Simulation summary

trigonal Cu4In3Sn3 intermetallic (P3m1, trigonal) by PET-OMat-S (machine-learned potential) => formation enthalpy 0.00 eV per atom
hexagonal neptunium tribromide (NpBr3) (P6_3/m, hexagonal), +2.4% biaxial strain parallel to (0001) by DFT-HSE06 => magnetization M 1.00 μB/atom
Co6ZnGe (P4/mmm), no spin by rev-vdW-DF2 => DOS within ~0.2 eV of E_F 2.200 states/eV per atom
trigonal AlAsInSb (P3m1, trigonal) by DFT-PBEsol => G_H 26.27 GPa, E_VRH 67.85 GPa, stiffness matrix element C11 92.57 GPa, stiffness matrix element C12 39.46 GPa, stiffness matrix element C13 28.37 GPa, stiffness matrix element C33 111.0 GPa
trigonal CoAu3In4 intermetallic (P-3m1, trigonal) by HSE12s+SOC (remark: doubtful: the run may have ended in a false, metastable or unconverged electronic or spin state) => DOS within ~0.2 eV of E_F 0.381 states/eV per atom
monoclinic ClF2NaSn (P2_1/m, monoclinic) by DFT (LDA) => electron effective mass 0.78 m_e
tetragonal CN3VZr3 (P4/mmm, tetragonal) by DFT-PBEsol (remark: not the ground state) => isotropic aggregate V_S 4.969 km s⁻¹, Debye temperature from elastic constants 729.8 K
γ-gallium selenide (R3m, rhombohedral), 3 GPa by r2SCAN+D3(BJ) => average volume per atom 22.7 Å³ per atom; vs expt.: GaSe (P63/mmc) at ambient pressure: volume = 24.13 Å³/atom (diffraction)
Ba2Au2Zn (C2/m), +0.8% biaxial strain in the (001) plane by DFT-r2SCAN => average volume per atom 30.6 Å³ per atom
tetragonal CoIrAl2 intermetallic (I4/mmm, tetragonal) by DFT-PBEsol => R at 589 nm 44.95 %, n(589 nm) 2.658, extinction coefficient at 589 nm 2.436, n(193 nm) 2.425, extinction coefficient at 193 nm 2.111
WPSe5 (C2/c) by DFT-r2SCAN => DOS within ~0.4 eV of E_F 0.411 states/eV per atom
monoclinic Ac2BiCs2Li4Sb3 (Cm, monoclinic) by PET-MAD-S 1.6 (machine-learned potential) (remark: without LO-TO splitting) => ω_max(Γ) 338 1/cm
CaIrO3-type gallium oxide (Cmcm, orthorhombic) by GW (G0W0@r2SCAN) => computed lowest direct band-gap energy E_dir 3.430 eV; vs expt.: Ga2O3 (β, C2/m): smallest direct gap = 4.9 eV (ARPES)
orthorhombic NiAu2 intermetallic (Cmcm, orthorhombic) by RPA@r2SCAN => formation enthalpy 0.10 eV per atom
rhombohedral copper molybdenum fluoride CuMoF6 (R-3, rhombohedral) by CHGNet 0.3.0 (machine-learned potential) => average volume per atom 13.8 Å³ per atom
hexagonal tin magnesium fluoride SnMg2F6 (P-62m, hexagonal), under uniaxial strain of +0.5% in the [0001] direction by DFT-PBEsol => ε_s 13.0